formula & space group & system & method & remark & result & expt. \\
\hline
RuCo2NiSi8 & Cm & at 4 GPa & DFT-r2SCAN & - & longest Ru–X distance (X = first-shell neighbor) 2.417 Å; change in cell volume -1.971 % & - \\
Ga$_2$Al$_2$SiO$_8$ & Cm & biaxially strained by +1.5% in the (001) plane, cell otherwise fixed & mBJ & - & conduction-band effective mass 0.43 m₀ & - \\
Si$_2$GeO$_6$ & C222 & biaxial ε$_∥$ = +2.4%, (100) plane & HSE06@PBE & - & calculated minimum direct energy gap 6.110 eV & - \\
Pd & - & - & DFT-PBE & - & mass per unit volume 11.54 g cm⁻³; mean nearest-neighbour (NN) spacing 2.788 Å; lattice parameter a 3.943 Å; mean bond length between the Pd site and its 12 nearest neighbours 2.788 Å & density 12.1 g/cm³ (fcc (A1)), a = 3.89 Å (fcc, 298 K) \\
Cs2Pb2Cl3Br3 & P-4m2 & - & PBE+D3 & - & conduction-band effective mass 0.22 m₀ & - \\
WSSe & P-3m1 & - & PBE+D3(BJ) & - & cell volume per atom 18.6 Å^3/atom & - \\
TaW$_3$ & Ama2 & +0.75% [001] uniaxial strain & PET-OMat-S (machine-learned potential) & - & cell volume per atom 17.0 Å^3/atom & - \\
spinel MgIn$_2$Se$_4$ & - & - & PBE+D2 & doubtful: it includes the strain energy of another functional's geometry & energy relative to the I$\bar{4}$2d phase 5.46 meV per atom & - \\
GaP & - & biaxial ε$_∥$ = +1%, (110) plane & PW91 & - & hole effective mass (harmonic mean over directions) 0.183 m₀; energy difference ΔE with respect to the unstrained lattice 2.170 meV per atom; direction-averaged in-plane stress σ$_{ip}$ (positive for tension) 1.682 GPa & unstrained GaP (F-43m): hole mass 0.5 m_e (298 K) \\
In2S3 & R-3m & +0.75% biaxial strain in the (0001) plane & r2SCAN+rVV10 & - & energy difference ΔE with respect to the unstrained lattice 1.148 meV per atom; direction-averaged in-plane stress σ$_{ip}$ (positive for tension) 1.130 GPa & - \\
TiAl$_3$ & I4/mmm & using the VAl$_3$ cell parameters & DFT-r2SCAN & - & electronic DOS in a window of about ±0.2 eV centered on the Fermi energy 0.400 states/eV per atom; average electron speed at the Fermi level 4.925 10⁵ m/s & - \\
FeNiB & Ima2 & +2.4% [010] uniaxial strain & DFT-r2SCAN & - & electronic DOS in a window of about ±0.2 eV centered on the Fermi energy 0.516 states/eV per atom; spin polarization near E$_F$ -59.17 %; largest local magnetic moment (spin contribution) 2.465 μB & - \\
cubic perovskite PbZrO$_3$ & - & - & DFT (LDA) & - & calculated minimum direct energy gap 2.348 eV & - \\
MoSSe & P$\bar{3}$m1 & +3% [0001] uniaxial strain & DFT (LDA) & - & energy difference ΔE with respect to the unstrained lattice 1.699 meV per atom; uniaxial tensile stress (negative in compression) 1.171 GPa & - \\
Ge$_3$Si$_3$N$_8$ & P$\bar{6}$ & biaxial ε$_∥$ = +1.5%, (0001) plane & DFT-PBEsol & - & conduction-band effective mass 0.36 m₀ & - \\
FeCo$_3$ & P4/mmm & biaxial ε$_∥$ = +2%, (001) plane & DFT-r2SCAN & - & electronic DOS in a window of about ±0.2 eV centered on the Fermi energy 0.776 states/eV per atom; average electron speed at the Fermi level 4.090 10⁵ m/s; spin polarization near E$_F$ -68.62 %; largest local magnetic moment (spin contribution) 2.836 μB & - \\
Si$_7$C$_4$Ge$_3$ & Imm2 & - & DFT-PBE & - & electronic DOS in a window of about ±0.4 eV centered on the Fermi energy 0.149 states/eV per atom & - \\
TiSnS4 & - & sheet, +1% biaxial strain in its plane & DFT-HSE06 & - & calculated electronic band gap 0.88 eV & - \\
Sc2InGaS6 & Cm & - & DFT-PBEsol & - & heat of formation -1.22 eV per atom & - \\
α-NaCoO$_2$ & - & - & DFT (LDA) & - & bulk modulus B 169 GPa & - \\
MgZnSc$_4$O$_8$ & F$\bar{4}$3m & - & DFT-PBEsol & - & cell volume per atom 11.8 Å^3/atom & - \\
IrCoGeSi & P2$_1$ & biaxial ε$_∥$ = +1.5%, (001) plane & DFT-PBE & - & cell volume per atom 13.2 Å^3/atom & - \\
VMoN$_2$ & P$\bar{6}$m2 & - & DFT-r2SCAN & - & cell volume per atom 9.3 Å^3/atom & - \\
CuPdNiGa & F$\bar{4}$3m & - & optB88-vdW & - & electronic DOS in a window of about ±0.2 eV centered on the Fermi energy 0.532 states/eV per atom; average electron speed at the Fermi level 5.705 10⁵ m/s & - \\
In$_2$TeS & P4/mmm & - & PW91 & doubtful & average electron speed at the Fermi level 7.043 10⁵ m/s & - \\
HfSi5N8 & Pm & +1.2% biaxial strain in the (001) plane & GFN1-xTB (tight binding) & - & cell volume per atom 12.2 Å^3/atom & - \\
TiWO$_5$ & Pmn2$_1$ & - & HSEsol & - & calculated electronic band gap 2.40 eV & - \\
Ni$_2$HgSi & P4/mmm & at 4 gigapascals & PET-OMat-S (machine-learned potential) & - & cell volume per atom 13.1 Å^3/atom & - \\
B27 TiSi & - & +3% [001] uniaxial strain & DFT-PBE & - & cell volume per atom 15.2 Å^3/atom & - \\
PdNiGaAg & Cm & - & PW91 & - & electronic DOS in a window of about ±0.2 eV centered on the Fermi energy 0.503 states/eV per atom; average electron speed at the Fermi level 5.189 10⁵ m/s & - \\
MgSnO$_3$ & R32 & at 5 gigapascals & DFT-r2SCAN & - & lattice parameter a 5.195 Å; cell parameter along the c axis 14.03 Å; mass per unit volume 5.802 g cm⁻³; mean nearest-neighbour (NN) spacing 2.022 Å; minimum Sn–neighbor distance d$_{min}$ 2.026 Å & - \\
wurtzite AlAs & P6$_3$mc & -2.4% [11$\bar{2}$0] uniaxial strain & r2SCAN+D4 & - & cell volume per atom 22.4 Å^3/atom & unstrained AlAs (F-43m): volume 22.67 Å³/atom (diffraction) \\